Computed values

## ZrSSe [P3m1, no. 156], +1.2% [11-20] uniaxial strain
PBE+D3(BJ) results
lattice parameter along the a axis: 3.691 Å
unit-cell parameter c: 5.874 Å
ρ: 4.812 g cm⁻³
average nearest-neighbor distance: 2.596 Å
shortest Zr–neighbor distance in the first coordination shell: 2.550 Å
d_max from Zr to its first coordination shell: 2.700 Å

## Sn2Si3C4Ge [R3m], at 6 GPa
rev-vdW-DF2 results
density of states within about 0.2 eV of the Fermi energy: 0.209 states/eV per atom

## SnTlZn2Ti12 [P-6m2, no. 187]
MACE-MPA-0 (machine-learned potential) results
remark: without LO-TO splitting
highest-frequency Γ mode without LO–TO splitting: 195 cm^-1

## MgCd2SSe2 [Imm2], -1.2% biaxial strain in the (001) plane
AM05 results
average volume per atom: 26.3 Å³/atom

## Mo4SSeTe6 [Pm]
PBE results
remark: doubtful: it includes the strain energy of another functional's geometry
formation energy from the elements: -0.37 eV/atom

## Ti3PbSr2O9 [P4/mmm, no. 123], (001) in-plane biaxial strain of -1%
r2SCAN results
remark: doubtful
harmonic mean of the directional hole effective masses: 1.389 m₀

## Ti3Sr2BaO9 [P4/mmm, no. 123], (001) in-plane biaxial strain of -1.6%
r2SCAN results
average volume per atom: 12.0 Å³/atom

## Pb4C3Ge [P-43m, no. 215]
SevenNet-0 (machine-learned potential) results
average volume per atom: 22.5 Å³/atom

## Mn6CrSbO12 [C2/m, no. 12]
PBE+U results
lattice parameter along the a axis: 10.36 Å
cell length b: 7.924 Å
unit-cell parameter c: 7.230 Å
angle β between the conventional lattice vectors a and c: 133.0 °

## CoRu5NbTa [Immm, no. 71], [100] axis strained by +3%, remaining dimensions unchanged
MACE-MPA-0 (machine-learned potential) results
E_strain: 15.08 meV atom⁻¹
uniaxial stress (+ tensile, − compressive): 10.61 GPa

## SnO2 [P6_3/mmc, no. 194]
PBEsol results
formation energy from the elements: -1.24 eV/atom
observed: SnO2 (P42/mnm): formation enthalpy = -580.9 kJ/mol (298 K, Barin thermochemical tables)

## trigonal Se
r2SCAN+D3(BJ) results
harmonic mean of the directional hole effective masses: 0.396 m₀
observed: hole mass = 1.4 m_e (trigonal, density-of-states)

## ordered Hf0.5Ti0.5WSi2 [Pm, no. 6], (001) in-plane biaxial strain of -1%
PBEsol results
lattice parameter along the a axis: 4.820 Å
cell length b: 3.973 Å
unit-cell parameter c: 6.146 Å
ρ: 9.965 g cm⁻³
average nearest-neighbor distance: 2.514 Å
shortest Ti–neighbor distance in the first coordination shell: 2.575 Å

## Sn4WTi [Fdd2, no. 43], (001) in-plane biaxial strain of +4.5%
PBEsol results
d_max from W to its first coordination shell: 3.002 Å
εzz (z normal to the (001) plane): -3.021 %

## MgPbLi2P2O8 [P-3, no. 147], +0.8% [11-20] uniaxial strain
PBE results
average transverse strain: -0.226 %

## Ru2RhPt [P3m1], -2.4% uniaxial strain along [1-100]
PBE results
theoretical band gap Eg: 0.00 eV

## gamma-Co2SiO4, (001) in-plane biaxial strain of -0.5%
PBE results
magnetic moment per atom: 0.86 μB per atom

## ordered PtGe0.5Si0.5 [Pmn2_1, no. 31], (010) in-plane biaxial strain of +1%
PW91 results
remark: doubtful: it includes the strain energy of another functional's geometry
E_strain: -3.497 meV atom⁻¹

## LaSrKTeO6 [F-43m, no. 216]
PBE results
ρ: 5.266 g cm⁻³
average nearest-neighbor distance: 2.183 Å
lattice parameter along the a axis: 8.514 Å
avg. NN distance at the K site (6 neighbors): 2.334 Å

## ordered ZnS0.5Se0.5 [Cm, no. 8], (100) in-plane biaxial strain of -0.5%
Stillinger-Weber (force field) results
average volume per atom: 21.3 Å³/atom

## TaBaO3 [Pm-3m, no. 221]
PBE results
compression modulus: 178 GPa

## ordered Sc0.5Al0.5N [P4/mmm, no. 123], (110) in-plane biaxial strain of -2%
r2SCANh results
theoretical band gap Eg: 1.76 eV

## Tl2Ag2AsCl [Pmn2_1, no. 31], +2% [001] uniaxial strain
PET-MAD-S 1.6 (machine-learned potential) results
E_strain: 0.834 meV atom⁻¹
uniaxial stress (+ tensile, − compressive): 0.494 GPa

## CaY2CrO6 [R-3]
PBE results
magnetic moment per atom: 0.20 μB per atom

## Al6P4AsSb [Cm, no. 8]
SevenNet-0 (machine-learned potential) results
compression modulus: 80 GPa

## gamma-TiCu [P4/nmm], at 4 GPa
PET-MAD-S 1.6 (machine-learned potential) results
average volume per atom: 13.7 Å³/atom
observed: TiCu (P4/nmm) at ambient pressure: volume = 14.22 Å³/atom (diffraction)

## γ-WO3, -2.4% [100] uniaxial strain
PBE results
average volume per atom: 14.2 Å³/atom
observed: unstrained WO3 (P21/c): volume = 13.24 Å³/atom (diffraction)

## PdCoFe [P3m1, no. 156], +1% [0001] uniaxial strain
PBEsol results
average transverse strain: -0.394 %

## Co3ZnC [Pm-3m]
SevenNet-0 (machine-learned potential) results
modulus of rigidity (Hill average): 77.89 GPa
E_Hill: 207.4 GPa
stiffness matrix element C11: 325.4 GPa
stiffness matrix element C12: 145.6 GPa
stiffness matrix element C44: 70.75 GPa
ν_VRH: 0.332

## In2Ga2AlN5 [C2221]
GFN1-xTB (tight binding) results
compression modulus: 90 GPa

## Ca3PBi [Pmm2]
HSE06 results
theoretical band gap Eg: 0.00 eV

## NiAs-type MnSb, (0001) in-plane biaxial strain of -2%
SevenNet-0 (machine-learned potential) results
average volume per atom: 19.6 Å³/atom
observed: unstrained MnSb (P63/mmc): volume = 21.57 Å³/atom (diffraction)